Calculated properties

| crystal | symmetry | system | lab value | functional | atomic volume [A^3/atom] |
|---|---|---|---|---|---|
| hafnium vanadium selenide HfVSe4 | Cmmm | - | - | PBEsol | 22.8 |
| tantalum niobium carbide TaNb2C3 | Amm2 | - | - | PBEsol | 11.3 |
| Pt-Cu-Al compound Pt2CuAl5 | Pm | - | - | r2SCAN | 14.6 |
| In4PAsSb2 | P3m1 | (0001) in-plane biaxial strain of -0.75% | - | RPBE | 32.9 |
| Tl3I2Br | P-6m2 | - | - | PBE | 42.9 |
| ordered AlSb0.75As0.25 | Amm2 | - | - | PET-OMAD-S (machine-learned potential) | 27.5 |
| sodium indium bromide NaInBr4 | P3m1 | under uniaxial strain of -0.5% in the [11-20] direction | unstrained NaInBr4 (P212121): volume 32.80 Å³/atom (diffraction) | PBE+D3(BJ) | 27.5 |
| TiPt2S3Se3 | P3m1 | - | - | rev-vdW-DF2 | 20.0 |
| ScInSiGeO7 | P1 | - | - | SevenNet-l3i5 (machine-learned potential) | 12.6 |
| Hf2N2O | I4/mmm | P = 4.5 GPa | - | PBEsol | 16.7 |
| TiPBr | P-6m2 | (0001) in-plane biaxial strain of +1.5% | - | vdW-DF2 | 26.3 |
| ordered Hf0.6Zr0.4C | R-3m | under uniaxial strain of -1% in the [0001] direction | - | PBEsol | 12.4 |
| Fe-Pt-Ni compound Fe3Pt2Ni3 | P4mm | under uniaxial strain of -3% in the [110] direction | - | MACE-MPA-0 (machine-learned potential) | 12.6 |
| ordered NiGe0.5Si0.5 | P21/m | P = 2.5 GPa | - | PW91 | 12.9 |
| cubic Laves phase ZrZn2 | - | - | volume 16.86 Å³/atom (diffraction) | PBEsol | 16.1 |
| lutetium scandium tantalum oxide LuScTa2O8 | P2 | (001) in-plane biaxial strain of -2.25% | - | PBEsol | 11.6 |